- TiIrGe (Pnma), (001) surface, 14.7 Å film: r2SCAN+SOC computed band gap 0.00 eV [experimental value: bulk TiIrGe (Pnma): band gap 0 eV (a metal, no gap)]
- Al3Ga2InSb2P4 (P1): HSE12s computed band gap 1.65 eV
- Heusler AlCo2Nb (Fm-3m), (110) surface, film thickness 4.2 Å: PBEsol computed band gap 0.00 eV
- Ta3B2 (P4/mbm): PBEsol computed band gap 0.00 eV
- TbBa2SbO6 (Fm-3m), (110) surface, film thickness 8.9 Å: HSE06 computed band gap 2.20 eV
- Ga3TeSeS (Cm), nanosheet, 1L: HISS+SOC computed band gap 2.47 eV
- CuNaC2 (P4/mmm), (110) surface, film thickness 13.1 Å: HISS computed band gap 2.76 eV
- Cu2Au5 (C2/c), (001) surface, film thickness 10.9 Å: HSE03 computed band gap 0.00 eV
- AlGa3N2As2 (Cm), (010) surface, film thickness 7.1 Å: HSE06 computed band gap 1.45 eV
- Ag5F6 (C2/m), (010) surface, film thickness 4.9 Å: HSE06 computed band gap 0.00 eV
- RhPt (P4/nmm), (100) surface, 10.9 Å film: HSE06 computed band gap 0.00 eV
- Zn3NbTi2 (P4/mmm), (110) surface, film thickness 4.0 Å: LDA computed band gap 0.00 eV
- ZnHgBe2Se4 (Cm): PBEsol+D3(BJ) computed band gap 1.05 eV
- BiNiSe, (001)-oriented film, around 9 angstroms thick, outermost bismuth swapped out for antimony: BEEF-vdW computed band gap 0.00 eV
- GaGe2Sb (I-42d), (110) surface, 4.2 Å film: HSE06 computed band gap 0.24 eV
- LaAuAgGe2 (I-4m2), (100) surface, 6.5 Å film: HSE06 computed band gap 0.00 eV
- In8Ir3Cu (Pm-3m): r2SCAN+D3(BJ)-ATM+SOC computed band gap 0.00 eV
- antiperovskite Na3TeH: r2SCANh computed band gap 3.91 eV
- InRu3Nb2 (P4/mmm), (110) surface, film thickness 9.0 Å: BEEF-vdW computed band gap 0.00 eV
- LuHOSe (P21/m), (010) surface, film thickness 5.8 Å: AM05 computed band gap 2.32 eV
- ReCr2O6 (P42/mnm), (100) surface, 9.0 Å film: HSE06 computed band gap 0.76 eV
- ordered PbS0.5Se0.5 (I41/amd): HSE06 computed band gap 0.80 eV [experimental value: PbS0.5Se0.5 (alloy, Fm-3m): band gap 0.33 eV (300 K)]
- ordered Sc2Te1.75Se1.25 (Pm): r2SCAN0 computed band gap 1.50 eV
- BiCaLi (Pnma), (100) surface, film thickness 11.5 Å: HSE06 computed band gap 0.90 eV
- Y3GeTe2 (C2/m): HSE06 computed band gap 0.00 eV
- Al2LiNaSe4 (I-4): PBEsol computed band gap 2.80 eV
- Heusler AlPd2Ti, (110) surface, film thickness 15.3 Å: HISS computed band gap 0.00 eV
- CuYSTe (P21/c), (010) surface, film thickness 11.0 Å: HSE06 computed band gap 1.11 eV
- MgY5Sc4 (P4/mmm): HSEsol computed band gap 0.00 eV
- Au3InSr4N4 (I4mm): r²SCAN computed band gap 0.00 eV
- Ga2PdMn (P4/mmm), (110) surface, film thickness 7.9 Å: HSE12s computed band gap 0.00 eV
- Sn6Ni4Ca (I-42m), (001) surface, film thickness 9.4 Å: HSE06 computed band gap 0.00 eV